Relaxed structures from a DFT study of Cl on Si's site in Si (Fd-3m)

They can include metastable forms, forms that only their symmetry keeps from distorting, and reference structures, such as a clean host or a free molecule. Many lattices were held, and may come from another functional.

A supercell with the defect (1 Cl and 63 Si atoms, charge +2, net moment 1 μB), relaxed in r2SCAN:
64
Lattice="0 0 10.8796 0 -10.8796 0 10.8796 0 0" pbc="T T T"
Cl 0.81 -10.068 0.547
Si 8.808 -7.448 0.645
Si 3.432 -2.073 0.645
Si 6.118 -10.2 0.681
Si 3.42 -7.46 0.71
Si 0.68 -4.763 0.681
Si 6.118 -4.762 0.679
Si 8.818 -2.062 0.718
Si 4.776 -8.838 2.041
Si 2.042 -6.104 2.041
Si 10.202 -3.419 2.04
Si 7.461 -0.679 2.04
Si 7.468 -6.109 2.054
Si 4.772 -3.412 2.054
Si 9.997 -8.625 2.244
Si 2.255 -0.884 2.245
Si 3.432 -10.163 3.434
Si 8.818 -10.236 3.424
Si 6.119 -7.475 3.405
Si 0.717 -7.448 3.434
Si 3.405 -4.761 3.406
Si 8.836 -4.759 3.405
Si 0.644 -2.063 3.424
Si 6.121 -2.044 3.405
Si 2.04 -8.841 4.782
Si 7.472 -8.827 4.769
Si 4.762 -6.119 4.765
Si 10.187 -6.109 4.773
Si 2.053 -3.408 4.769
Si 7.479 -3.402 4.763
Si 4.772 -0.693 4.774
Si 10.202 -0.679 4.78
Si 0.68 -10.2 6.124
Si 6.118 -10.197 6.124
Si 3.404 -7.476 6.123
Si 8.836 -7.475 6.122
Si 0.683 -4.762 6.123
Si 6.121 -4.76 6.121
Si 3.405 -2.044 6.122
Si 8.836 -2.044 6.12
Si 4.763 -8.831 7.478
Si 10.201 -8.838 7.465
Si 2.05 -6.117 7.478
Si 7.476 -6.119 7.48
Si 4.761 -3.404 7.48
Si 10.187 -3.412 7.47
Si 2.042 -0.68 7.465
Si 7.468 -0.693 7.47
Si 3.42 -10.229 8.821
Si 8.807 -10.163 8.809
Si 0.652 -7.46 8.821
Si 6.118 -7.476 8.837
Si 3.404 -4.762 8.837
Si 8.836 -4.761 8.836
Si 0.717 -2.073 8.809
Si 6.119 -2.044 8.836
Si 9.998 -0.882 9.987
Si 2.158 -8.722 10.082
Si 7.459 -8.841 10.202
Si 4.763 -6.117 10.192
Si 10.201 -6.104 10.199
Si 2.04 -3.421 10.202
Si 7.472 -3.408 10.188
Si 4.776 -0.679 10.2

A supercell with the defect (1 Cl and 215 Si atoms, charge +2, net moment 1 μB), relaxed in r2SCAN:
216
Lattice="0 0 16.3194 0 -16.3194 0 16.3194 0 0" pbc="T T T"
Si 3.427 -2.067 0.642
Si 6.14 -15.639 0.68
Si 11.543 -15.64 0.68
Si 3.438 -12.882 0.715
Si 8.842 -12.916 0.68
Si 14.253 -12.892 0.655
Si 0.681 -10.182 0.68
Si 6.134 -10.188 0.686
Si 11.555 -10.194 0.676
Si 3.405 -7.481 0.679
Si 8.841 -7.481 0.68
Si 14.276 -7.481 0.68
Si 0.681 -4.78 0.68
Si 6.129 -4.769 0.673
Si 11.549 -4.773 0.685
Si 14.243 -2.077 0.715
Si 8.842 -2.044 0.679
Cl 0.511 -15.464 0.852
Si 4.787 -14.281 2.039
Si 10.194 -14.276 2.044
Si 7.485 -11.556 2.041
Si 2.037 -11.535 2.041
Si 4.764 -8.836 2.041
Si 10.198 -8.838 2.043
Si 15.636 -8.833 2.044
Si 2.043 -6.129 2.043
Si 7.483 -6.122 2.044
Si 12.917 -6.124 2.041
Si 10.197 -3.403 2.041
Si 15.641 -3.427 2.039
Si 7.489 -0.683 2.043
Si 12.896 -0.676 2.041
Si 12.906 -11.546 2.051
Si 4.776 -3.415 2.053
Si 15.516 -14.154 2.165
Si 2.262 -0.901 2.271
Si 14.253 -15.665 3.427
Si 3.438 -15.605 3.438
Si 8.842 -15.64 3.404
Si 0.706 -12.892 3.428
Si 6.13 -12.913 3.407
Si 11.554 -12.918 3.401
Si 3.408 -10.193 3.406
Si 8.841 -10.198 3.402
Si 14.279 -10.193 3.402
Si 0.681 -7.481 3.404
Si 6.123 -7.481 3.402
Si 11.558 -7.481 3.402
Si 3.401 -4.769 3.4
Si 8.841 -4.763 3.402
Si 14.274 -4.77 3.406
Si 0.646 -2.077 3.438
Si 6.129 -2.041 3.4
Si 11.553 -2.047 3.406
Si 2.037 -14.278 4.784
Si 7.485 -14.278 4.763
Si 12.907 -14.269 4.773
Si 4.763 -11.558 4.762
Si 10.198 -11.555 4.764
Si 15.629 -11.545 4.774
Si 2.041 -8.837 4.763
Si 7.482 -8.839 4.762
Si 12.916 -8.837 4.764
Si 4.764 -6.123 4.763
Si 10.199 -6.121 4.762
Si 15.639 -6.124 4.763
Si 2.054 -3.423 4.781
Si 7.484 -3.403 4.763
Si 12.918 -3.402 4.762
Si 4.783 -0.693 4.781
Si 10.198 -0.68 4.763
Si 15.639 -0.676 4.784
Si 0.681 -15.639 6.137
Si 6.134 -15.634 6.132
Si 11.555 -15.643 6.125
Si 3.408 -12.913 6.127
Si 8.841 -12.917 6.122
Si 14.279 -12.918 6.126
Si 0.685 -10.194 6.126
Si 6.123 -10.199 6.121
Si 11.559 -10.198 6.121
Si 3.403 -7.481 6.121
Si 8.84 -7.48 6.121
Si 14.278 -7.481 6.122
Si 0.675 -4.773 6.131
Si 6.122 -4.761 6.12
Si 11.559 -4.763 6.121
Si 3.402 -2.041 6.127
Si 8.842 -2.042 6.121
Si 14.274 -2.047 6.127
Si 4.764 -14.278 7.483
Si 10.198 -14.276 7.482
Si 15.636 -14.276 7.486
Si 2.041 -11.557 7.482
Si 7.482 -11.557 7.481
Si 12.916 -11.555 7.482
Si 4.763 -8.839 7.48
Si 10.199 -8.838 7.481
Si 15.637 -8.838 7.482
Si 2.045 -6.125 7.484
Si 7.481 -6.12 7.481
Si 12.918 -6.121 7.481
Si 4.764 -3.403 7.483
Si 10.2 -3.403 7.48
Si 15.639 -3.403 7.483
Si 2.043 -0.683 7.486
Si 7.486 -0.684 7.484
Si 12.917 -0.68 7.482
Si 3.405 -15.64 8.839
Si 8.841 -15.639 8.839
Si 14.276 -15.64 8.838
Si 0.681 -12.916 8.839
Si 6.123 -12.918 8.839
Si 11.558 -12.917 8.839
Si 3.403 -10.198 8.838
Si 8.84 -10.199 8.84
Si 14.278 -10.198 8.839
Si 0.68 -7.481 8.839
Si 6.122 -7.481 8.839
Si 11.559 -7.48 8.84
Si 3.403 -4.763 8.839
Si 8.841 -4.762 8.839
Si 14.278 -4.763 8.839
Si 0.681 -2.044 8.838
Si 6.124 -2.043 8.839
Si 11.559 -2.042 8.838
Si 2.043 -14.277 10.191
Si 7.483 -14.275 10.197
Si 12.917 -14.278 10.195
Si 4.764 -11.557 10.196
Si 10.199 -11.557 10.199
Si 15.639 -11.556 10.195
Si 2.045 -8.835 10.195
Si 7.481 -8.839 10.199
Si 12.918 -8.839 10.199
Si 4.763 -6.121 10.198
Si 10.2 -6.12 10.199
Si 15.635 -6.123 10.197
Si 2.041 -3.403 10.195
Si 7.482 -3.402 10.198
Si 12.917 -3.404 10.196
Si 4.764 -0.681 10.195
Si 10.196 -0.684 10.194
Si 15.637 -0.683 10.191
Si 0.681 -15.64 11.54
Si 11.548 -15.634 11.546
Si 14.274 -12.913 11.55
Si 0.675 -10.188 11.546
Si 3.409 -2.049 11.55
Si 6.129 -15.646 11.551
Si 3.401 -12.92 11.551
Si 8.841 -12.918 11.557
Si 6.122 -10.199 11.558
Si 11.559 -10.199 11.557
Si 3.403 -7.48 11.556
Si 8.841 -7.481 11.558
Si 14.278 -7.481 11.557
Si 0.687 -4.769 11.551
Si 6.124 -4.763 11.556
Si 11.56 -4.761 11.558
Si 8.841 -2.043 11.556
Si 14.28 -2.041 11.551
Si 4.776 -14.266 12.905
Si 10.197 -14.278 12.917
Si 15.641 -14.281 12.893
Si 7.484 -11.557 12.916
Si 12.918 -11.558 12.917
Si 2.054 -11.539 12.897
Si 4.764 -8.837 12.916
Si 10.2 -8.84 12.917
Si 15.639 -8.836 12.917
Si 2.041 -6.124 12.916
Si 7.482 -6.121 12.917
Si 12.917 -6.123 12.916
Si 4.764 -3.403 12.916
Si 10.198 -3.403 12.916
Si 15.627 -3.415 12.904
Si 2.04 -0.679 12.89
Si 7.485 -0.681 12.916
Si 12.899 -0.693 12.897
Si 14.243 -15.605 14.242
Si 0.646 -12.882 14.243
Si 3.427 -15.678 14.253
Si 8.841 -15.64 14.275
Si 6.129 -12.92 14.279
Si 11.553 -12.913 14.272
Si 3.402 -10.193 14.278
Si 8.842 -10.198 14.277
Si 14.274 -10.193 14.272
Si 0.681 -7.481 14.275
Si 6.124 -7.48 14.277
Si 11.559 -7.481 14.277
Si 3.409 -4.77 14.271
Si 8.841 -4.763 14.276
Si 14.28 -4.769 14.279
Si 0.719 -2.067 14.252
Si 6.13 -2.049 14.271
Si 11.554 -2.041 14.278
Si 2.261 -14.049 15.419
Si 15.409 -0.902 15.418
Si 7.489 -14.277 15.637
Si 12.896 -14.279 15.643
Si 10.198 -11.557 15.639
Si 4.783 -11.539 15.627
Si 15.639 -11.535 15.643
Si 2.043 -8.833 15.637
Si 7.485 -8.835 15.635
Si 12.917 -8.837 15.639
Si 4.764 -6.124 15.639
Si 10.196 -6.125 15.635
Si 15.637 -6.129 15.637
Si 2.04 -3.429 15.64
Si 7.485 -3.403 15.639
Si 12.899 -3.423 15.627
Si 4.79 -0.679 15.64
Si 10.194 -0.683 15.637

A supercell with the defect (1 Cl and 63 Si atoms, charge +2, net moment 1 μB), relaxed in HSE06 with r2SCAN's correction to the forces for the k-mesh:
64
Lattice="0 0 10.8634 0 -10.8634 0 10.8634 0 0" pbc="T T T"
Cl 0.703 -10.239 0.372
Si 8.787 -7.428 0.645
Si 6.11 -10.184 0.68
Si 3.395 -7.474 0.704
Si 0.682 -4.751 0.68
Si 6.115 -4.75 0.678
Si 3.431 -2.071 0.653
Si 8.836 -2.032 0.708
Si 4.763 -8.827 2.039
Si 2.036 -6.096 2.033
Si 4.767 -3.405 2.048
Si 10.189 -3.404 2.039
Si 7.455 -0.674 2.035
Si 7.452 -6.092 2.057
Si 9.915 -8.561 2.31
Si 2.252 -0.894 2.261
Si 3.432 -10.154 3.432
Si 8.79 -10.225 3.441
Si 6.105 -7.465 3.398
Si 0.726 -7.439 3.432
Si 3.402 -4.757 3.394
Si 8.824 -4.746 3.397
Si 0.646 -2.067 3.432
Si 6.118 -2.042 3.396
Si 2.041 -8.83 4.778
Si 7.448 -8.81 4.772
Si 4.752 -6.107 4.759
Si 10.168 -6.094 4.767
Si 2.051 -3.408 4.764
Si 7.467 -3.393 4.759
Si 4.775 -0.686 4.767
Si 10.187 -0.679 4.78
Si 0.683 -10.186 6.114
Si 6.118 -10.188 6.124
Si 3.403 -7.467 6.115
Si 8.818 -7.459 6.108
Si 0.687 -4.758 6.119
Si 6.113 -4.753 6.111
Si 3.412 -2.048 6.102
Si 8.825 -2.042 6.115
Si 10.18 -8.819 7.444
Si 2.047 -0.685 7.442
Si 4.765 -8.816 7.464
Si 2.052 -6.106 7.472
Si 7.464 -6.104 7.474
Si 4.759 -3.396 7.473
Si 10.173 -3.405 7.463
Si 7.466 -0.689 7.473
Si 3.433 -10.226 8.787
Si 8.806 -10.144 8.796
Si 6.113 -7.466 8.825
Si 0.64 -7.443 8.797
Si 3.405 -4.755 8.828
Si 8.826 -4.752 8.826
Si 0.726 -2.073 8.787
Si 6.116 -2.041 8.827
Si 2.158 -8.716 10.01
Si 10.084 -0.791 10.02
Si 7.45 -8.827 10.19
Si 4.753 -6.115 10.183
Si 10.186 -6.089 10.19
Si 2.042 -3.41 10.19
Si 7.477 -3.386 10.181
Si 4.769 -0.68 10.19

A supercell with the defect (1 Cl and 63 Si atoms, charge +2, net moment 1 μB), relaxed in PBEsol with r2SCAN's correction to the forces for the k-mesh:
64
Lattice="0 0 10.8716 0 -10.8716 0 10.8716 0 0" pbc="T T T"
Cl 0.74 -10.388 0.619
Si 8.804 -7.443 0.636
Si 3.431 -2.073 0.633
Si 6.114 -10.192 0.679
Si 3.421 -7.448 0.714
Si 0.681 -4.754 0.678
Si 6.119 -4.749 0.675
Si 8.814 -2.057 0.721
Si 4.771 -8.829 2.038
Si 2.038 -6.091 2.038
Si 10.189 -3.417 2.042
Si 7.452 -0.675 2.042
Si 7.462 -6.104 2.055
Si 4.763 -3.401 2.053
Si 2.177 -0.839 2.162
Si 9.945 -8.593 2.286
Si 3.409 -10.16 3.403
Si 8.789 -10.226 3.442
Si 6.113 -7.471 3.403
Si 0.723 -7.443 3.426
Si 3.402 -4.755 3.399
Si 8.827 -4.758 3.403
Si 0.638 -2.057 3.416
Si 6.116 -2.042 3.401
Si 2.038 -8.836 4.774
Si 7.453 -8.819 4.777
Si 4.755 -6.11 4.758
Si 10.176 -6.104 4.769
Si 2.052 -3.392 4.757
Si 7.47 -3.396 4.76
Si 4.757 -0.682 4.754
Si 10.189 -0.675 4.778
Si 0.68 -10.192 6.116
Si 6.112 -10.196 6.118
Si 3.403 -7.474 6.111
Si 8.827 -7.471 6.117
Si 6.117 -4.758 6.113
Si 0.684 -4.749 6.112
Si 3.407 -2.039 6.108
Si 8.829 -2.042 6.115
Si 4.765 -8.821 7.466
Si 10.192 -8.829 7.459
Si 2.051 -6.109 7.464
Si 7.472 -6.11 7.476
Si 4.762 -3.394 7.469
Si 10.178 -3.401 7.467
Si 2.043 -0.677 7.453
Si 7.477 -0.682 7.474
Si 3.433 -10.228 8.798
Si 8.828 -10.16 8.821
Si 6.119 -7.474 8.827
Si 0.645 -7.448 8.81
Si 3.41 -4.762 8.821
Si 8.832 -4.755 8.828
Si 0.726 -2.073 8.799
Si 6.122 -2.039 8.823
Si 2.228 -8.655 10.003
Si 10.069 -0.839 10.054
Si 7.457 -8.836 10.193
Si 4.766 -6.109 10.179
Si 10.193 -6.091 10.192
Si 2.044 -3.423 10.187
Si 7.474 -3.392 10.179
Si 4.778 -0.677 10.187
